Calculated properties

Crystal & Space group & Case & observed & Functional & Remark & Result \\
\hline
iron(III) oxychloride & - & 2D sheet & - & r²SCAN & - & E_vac − E_CBM 6.45 eV \\
Si2CO6 & C2, No. 5 & at 2.5 gigapascals & - & DFT-LDA & - & calculated energy gap 6.31 eV \\
NaLaSn2O6 & I-42m, No. 121 & - & - & GGA-PBEsol & - & enthalpy of formation -2.20 eV per atom \\
ScRh5 & P6/mmm, No. 191 & - & - & MACE-MPA-0 (machine-learned potential) & without LO-TO splitting & highest phonon wavenumber at q = 0 (without LO–TO splitting) 257 cm^-1 \\
ZrTaC2 & P4/mmm, No. 123 & +6.75% shear, axes [001] and [110] & - & GGA-PBEsol & - & DOS near E_F (about ±0.2 eV) 0.283 states/eV per atom; Fermi-surface average of v_F 7.373 10⁵ m/s; strain-induced change in total energy 29.51 meV/atom; shear stress 12.14 GPa \\
Ag2ZnSnH8 & P3m1, No. 156 & - & - & GGA-PBE & - & enthalpy of formation 0.46 eV per atom \\
MgZn2O3 & Cm, No. 8 & - & MgZn2O3 (alloy, P63mc): band gap = 3.99 eV (film, optical transmission) & HSE06@PBE & - & calculated energy gap 3.44 eV \\
4H-SiC & P63mc & +2.4% uniaxial strain along [1-100], other dimensions held & unstrained SiC (4H, P63mc): band gap = 3.1 eV (298 K) & PBE+D3 & - & calculated energy gap 2.16 eV \\